Simulation summary

Fe₄N (Pm3̄m, no. 221); PBEsol; enthalpy of formation: -0.10 eV per atom [experiment: formation enthalpy = -2.5 kcal/mol (298 K)]
NaBiF2Br2 (P4mm), +1% biaxial strain in the (001) plane; PBEsol; softest optical mode frequency at q = 0 (negative if unstable): 31.87 cm-1
ordered Ge₀.₇₅Si₀.₂₅ (P3m1, no. 156), (0001) biaxial strain, ε = +1.2%; MACE-MPA-0 (machine-learned potential) (remark: without LO-TO splitting); highest Γ-point phonon frequency: 322 cm-1
CdHg₂Zn₂S₅ (Imm2, no. 44); PBE; electron effective mass: 0.08 m0
NbW₂Mo₃ (Cmm2, no. 35), (010) biaxial strain, ε = +1.5%; r²SCAN; a-axis length: 3.225 Å; cell length b: 4.446 Å; lattice constant c: 13.71 Å; D_calc: 12.64 g cm⁻³; mean nearest-neighbour distance: 2.746 Å; shortest Mo–neighbor distance in the first coordination shell: 2.746 Å
W2S3Se (P3m1), +1% uniaxial strain along [11-20]; PBE (remark: doubtful); electron effective mass: 0.51 m0
VMoO₅, two-dimensional crystal; PBEsol; a-axis length: 6.576 Å; mean nearest-neighbour distance: 1.713 Å; vertical distance between the top and bottom atoms: 6.272 Å; shortest Mo–neighbor distance in the first coordination shell: 1.774 Å; largest Mo–ligand distance in the first coordination shell: 1.774 Å
InSb (P6₃mc, no. 186), at the lattice parameters of GaSb; r²SCAN; theoretical smallest direct gap: 0.910 eV [experiment: unstrained InSb (zinc blende, F-43m): band gap = 0.24 eV]
LaIn₂BO₆ (R32, no. 155), at the lattice parameters of LaGa₂BO₆; PBE; electron effective mass: 0.41 m0
GeSc₂SeTe₃ (Imm2, no. 44); r²SCAN; enthalpy of formation: -1.02 eV per atom
rhombohedral KAsF₆; PBE+D4; atomic volume: 14.5 Å^3/atom [experiment: volume = 14.17 Å³/atom (291 K, diffraction)]
β-Si₃N₄, (0001) biaxial strain, ε = -2.4%; RPBE; mean clamped-ion dielectric constant: 4.196 [experiment: unstrained Si3N4 (P63/m): electronic permittivity = 4]
CoNi3Si8 (Pm-3m), +1.6% biaxial strain in the (110) plane; PBEsol; strain energy: 6.200 meV atom⁻¹; mean biaxial stress (tension positive): 4.821 GPa
CdZnCl4, sheet, +3% biaxial strain in its plane; LDA; CBM depth below vacuum: 4.64 eV
rocksalt PbTe (Fm3̄m, no. 225); PBE; theoretical smallest direct gap: 0.893 eV [experiment: smallest direct gap = 0.32 eV (rocksalt, 300 K, direct)]
Ga₃AlP₂As₂ (Cm, no. 8), +1.5% [001] uniaxial strain; PBE+D3(BJ); strain energy: 1.866 meV atom⁻¹; applied uniaxial stress (σ > 0 for tension): 1.820 GPa
B2 PtHf; PW91; density of states within about 0.4 eV of the Fermi energy: 0.839 states/eV per atom
ordered Sn₀.₅Ge₀.₅O₂ (Pmn2₁, no. 31), (010) biaxial strain, ε = +2%; vdW-DF-cx; atomic volume: 11.3 Å^3/atom
LuNi₂B₂C (I4/mmm, no. 139); PW91 (remark: doubtful: it includes the strain energy of another functional's geometry); enthalpy of formation: -0.53 eV per atom
Cd5ZnS5Se (P2); r²SCAN; atomic volume: 24.9 Å^3/atom
6H-ZnSe (P63mc), started as P63mc; PBEsol; C33: 120.1 GPa; C44: 24.41 GPa; E − E_WZ: -1.98 meV atom⁻¹; VRH Poisson's ratio: 0.308; polycrystalline P-wave velocity: 4.402 km/s; transverse sound velocity v_t of the polycrystalline aggregate: 2.319 km/s [experiment: ZnSe (F-43m): longitudinal speed of sound = 4.58 km/s, transverse speed of sound = 2.46 km/s; ZnSe (sphalerite, F-43m): Poisson's ratio = 0.28 (CVD material)]
KCoNb₂O₇ (Pmc2₁, no. 26); PBE+U; enthalpy of formation: -2.46 eV per atom
ScIn₂AlO₆ (R3, no. 146); RPBE (remark: doubtful); harmonic mean of the directional hole effective masses: 2.625 m0
ordered Si₀.₅Ge₀.₅ (P6̄m2, no. 187), +1.6% [112̄0] uniaxial strain; HSEsol; theoretical E_gap: 0.39 eV [experiment: Si0.5Ge0.5 (alloy, amorphous): optical gap = 1.43 eV (film, hydrogenated a-Si,Ge:H, about 50 at.% Ge, magnetron sputtered, Tauc plot)]
MnFe2Pd3Ni6 (Pmm2); PBEsol; atomic volume: 11.9 Å^3/atom
Nb (Im-3m); PBE; density of states within about 0.2 eV of the Fermi energy: 1.546 states/eV per atom; Fermi velocity averaged over the Fermi surface: 5.509 10⁵ m/s
hexagonal-diamond Ge (P6₃/mmc, no. 194), (0001)-plane biaxial strain: -3%, cell clamped out of plane; Tersoff (force field) (remark: without LO-TO splitting); highest Γ-point phonon frequency: 360 cm-1 [experiment: unstrained Ge (4-layer polytype, P63/mmc): highest zone-centre phonon = 299 cm⁻¹ (powder, Raman)]
LuDyFe₄ (F4̄3m, no. 216), (001) biaxial strain, ε = -1.2%; PBEsol; density of states within about 0.2 eV of the Fermi energy: 2.050 states/eV per atom; degree of spin polarisation around E_F: 59.78 %; largest atomic spin magnetic moment: 4.995 Bohr magnetons; strain energy: 8.588 meV atom⁻¹; mean biaxial stress (tension positive): -2.468 GPa
TaTiRu₂Co₂ (Imm2, no. 44); LDA; theoretical E_gap: 0.00 eV
K₂Te₃ (Pnma, no. 62), [010], [001] shear strain component = +3.6%; mBJ; theoretical E_gap: 1.16 eV
Zn2GeSiN4 (Pc); SevenNet-0 (machine-learned potential); enthalpy of formation: -0.53 eV per atom
MoGeHf (I4mm, no. 107); optB86b-vdW; atomic volume: 17.1 Å^3/atom